Computed values

* InIrRuZr (F-43m): HSE calculated band gap 0.00 eV
* KLi2Np3S8 (R3m): HSE calculated band gap 1.33 eV
* FePtInO6 (P42nm): r2SCAN+U calculated band gap 0.21 eV
* AgPuRbS3 (P21/m): HSE calculated band gap 0.94 eV
* C14H14F6N2O6S2 (P-1): HSE calculated band gap 3.99 eV
* Sr2SiS4 (Pnma): HSE calculated band gap 4.01 eV; vs measured: Sr2SiS4 (P21/m): optical gap = 4.35 eV (roughly, the onset of absorption, at an unstated temperature, by diffuse reflectance, on a powder)
* Fr3MoS4 (Pmmn): r2SCAN+rVV10 calculated band gap 0.00 eV
* Pu(HF2)F2 (Cmcm): HSE calculated band gap 3.54 eV
* Ruddlesden-Popper O10Ru3Sr4 (I4/mmm): HSE calculated band gap 0.00 eV
* InY (Pnma): r²SCAN calculated band gap 0.00 eV
* LaCrO3 (R-3c): HSE calculated band gap 4.47 eV; vs measured: LaCrO3 (Pnma): band gap = 3.21 eV (powder)
* AlRb3Sb2 (Ibam): HSE calculated band gap 1.22 eV
* BiSc2Te (R3m): r2SCAN+rVV10 calculated band gap 0.00 eV
* TlDyIn2Cl6 (R3): HSE (remark: 4f levels left out) calculated band gap 3.77 eV
* Ag6Cu6Sb4TeSe12 (I-43m): HSE calculated band gap 0.00 eV
* C7H8O9PbS (P-1): r2SCAN+rVV10 calculated band gap 3.46 eV
* RbPbCu2F8 (I-4): HSE calculated band gap 0.10 eV
* Cs2HfCl8 (C2/m): HSE calculated band gap 4.14 eV
* CsKSnSe2S (C2/m): HSE calculated band gap 2.83 eV
* Ca9Fe2N8 (C2/m): r²SCAN calculated band gap 0.18 eV
* La3Te4Br (Pnma): HSE calculated band gap 0.48 eV
* NaCrSnF6 (P-31c): HSE calculated band gap 4.41 eV
* Be2H6Zn (Ibam): HSE calculated band gap 6.00 eV
* Bi2Na3S6Tb (C2/m): HSE (remark: 4f levels left out) calculated band gap 2.79 eV
* Al2Ca3Sb4 (C2/c): r2SCAN+rVV10 calculated band gap 0.72 eV
* C6H6AgN3O4 (P21/c): HSE calculated band gap 4.88 eV
* CsF8Os (P4/nmm): HSE calculated band gap 2.89 eV
* strontium monofluoride (P4/nmm): HSE calculated band gap 0.00 eV
* Rb2TlNiF6 (R-3): r2SCAN+U calculated band gap 0.84 eV
* Mg2Ti4O9 (P-3c1): HSE calculated band gap 0.89 eV
* Ca2Na3O6Te (C2/m): r²SCAN calculated band gap 0.00 eV
* Ag2Au4MgSr (R-3m): r²SCAN calculated band gap 0.00 eV